Simulation summary

When HfFeAl in Imma, No. 74 is calculated with r2SCAN, the average volume per atom is 15.7 Å³/atom. When the (0001) surface of HfTiPbN in P-6m2 is calculated with r2SCAN (remark: on the Hf side of (0001), next to Hf), the dissociative chemisorption energy of H2O with fragments on neighbouring sites at the r²SCAN level is -3.65 eV. When the Ca2SnS4 (021) surface in Pnma, No. 62 is calculated with r2SCAN, the specific surface energy is 0.62 J/m². We ran r2SCAN on K2Ni(CN)4 in P21/c, No. 14 and found that its formation energy is -0.20 eV atom⁻¹. When the (010) surface of orthorhombic CaZrO3 in Pnma is calculated with r2SCAN, the specific surface energy is 1.39 J/m². We ran r2SCAN on Na2ThOs4Si2P2 in P4/nmm, No. 129 and found that its calculated bandgap is 0.00 eV. When PrPtGa2 in Cmcm, No. 63 is calculated with r2SCAN, the average volume per atom is 20.0 Å³/atom. When ZrVSi in I4/mmm, No. 139 is calculated with r2SCAN, the mass density is 5.73 g/cm^3, the E_coh is 5.81 eV atom⁻¹ and the total density of states (TDOS) at E_F is 0.424 per eV per atom. We ran r2SCAN on K2SrNi4Ge4 in I4/mmm, No. 139 and found that its shear elastic modulus is 10 GPa and its Young's modulus E is 24 GPa. When W(AsO3)(AsO4) in P213, No. 198 is calculated with r²SCAN+U, the average volume per atom is 14.4 Å³/atom. When WS2 in P31m, No. 157 is calculated with r²SCAN+D4, the formation energy is -0.71 eV atom⁻¹. In experiments on WS2 (P63/mmc), the formation enthalpy is -259.4 kJ/mol (thermochemical tables). When NiPt2Ag2 in R-3m, No. 166 is calculated with r²SCAN+rVV10, the mass density is 14.73 g/cm^3, the formation energy with respect to competing phases is 27 meV atom⁻¹, the E_coh is 4.76 eV atom⁻¹ and the total density of states (TDOS) at E_F is 0.60 per eV per atom.